Computed values

- KIO4 (I41/a): PBE+D3 high-frequency dielectric constant 2.78
- tetragonal rutile SnO2: HSEsol high-frequency dielectric constant 3.88; vs measured: electronic permittivity = 4.1 (approximate value)
- tetragonal BaO2 (I4/mmm): HSEsol high-frequency dielectric constant 3.31
- cubic SrF2 (Fm-3m): r²SCANh high-frequency dielectric constant 2.12; vs measured: electronic permittivity = 2.07 (fluorite, 80 K)
- cubic perovskite RbMnF3: HSE06+D3 high-frequency dielectric constant 2.27; vs measured: electronic permittivity = 2.09 (single crystal, infrared reflectivity at room temperature)
- livingstonite (HgSb4S8): revPBE (remark: it relaxed far from the starting structure) high-frequency dielectric constant 5.12; vs measured: electronic permittivity = 7 (livingstonite, 295 K)
- tetragonal SrMoO4: revPBE high-frequency dielectric constant 3.43
- MgTe2O5 (Pbcn): r²SCAN0 high-frequency dielectric constant 3.73
- rock-salt CoO (Fm-3m), on the r2SCAN+U structure: r²SCAN+U with independent particles and G0W0's gap high-frequency dielectric constant 5.40; vs measured: electronic permittivity = 5 (rocksalt, paramagnetic, single crystal, 300 K, infrared reflectivity fit up to 2000 cm-1)
- sphalerite (ZnS): PBE0 high-frequency dielectric constant 5.11; vs measured: electronic permittivity = 5.1 (cubic, 298 K)
- phenakite (Be2SiO4): HSE06+D3 high-frequency dielectric constant 2.71
- tetragonal MgF2: r²SCANh high-frequency dielectric constant 1.92; vs measured: electronic permittivity = 1.9 (rutile)